[PET-OMat-S (machine-learned potential)] cubic Be5Fe (space group F-43m, #216), -3% uniaxial strain along [001]: elastic strain energy = 3.917 meV per atom, uniaxial normal stress (compression negative) = -4.995 GPa
[HSE06+D3] triclinic C10H15N3O8 (space group P1, #1): V/N = 8.5 Å³/atom [experiment: volume = 8.78 Å³/atom (291 K, diffraction)]